Simulation summary

When Fe3CrSi4 in R3, #146 is calculated with PET-OMat-S (machine-learned potential), the formation energy is -0.44 eV/atom.
We ran DFT-PBEsol on SnNF in F-43m, #216 and found that its Poisson's ratio (Hill average) is 0.286, its longitudinal speed of sound in a polycrystal is 6.118 km/s, its transverse speed of sound in a polycrystal is 3.350 km/s and its elastic Debye temperature is 487.1 K.
We ran PET-OMat-S (machine-learned potential) on VTaB2 in R-3m, #166 and found that its shear modulus (Hill average) is 145.1 GPa, its Young's modulus (Hill average) is 361.6 GPa, its elastic constant C11 is 424.3 GPa, its elastic constant C12 is 129.8 GPa, its elastic constant C13 is 165.4 GPa and its elastic constant C33 is 370.5 GPa.
When InPS4 in I-4, #82 (biaxially strained by -1% in the (001) plane) is calculated with DFT-PBE, the calculated smallest direct gap is 2.449 eV. Experiment gives unstrained InPS4 (I-4) a band gap of 3.44 eV.
We ran PBE+D3(BJ) on Ga4SeS3 in P3m1, #156 (+2.4% uniaxial deformation along [1-100]) and found that its volume is 22.8 Å³/atom.
When IrRu in P4/mmm, #123 ([001]–[110] shear strain: +0.75%) is calculated with revPBE (remark: without LO-TO splitting), the highest zone-center phonon frequency is 161 cm-1.
When GaInK2Cl6 in Fm-3m, #225 is calculated with DFT-PBEsol, the formation energy is -1.41 eV/atom.
When VKTl2F6 in Fm-3m, #225 is calculated with DFT-PBE, the density of states within about 0.2 eV of the Fermi level is 0.747 states/eV per atom, the spin polarisation near the Fermi level is 100 % and the largest spin moment on one atom is 2.049 μB.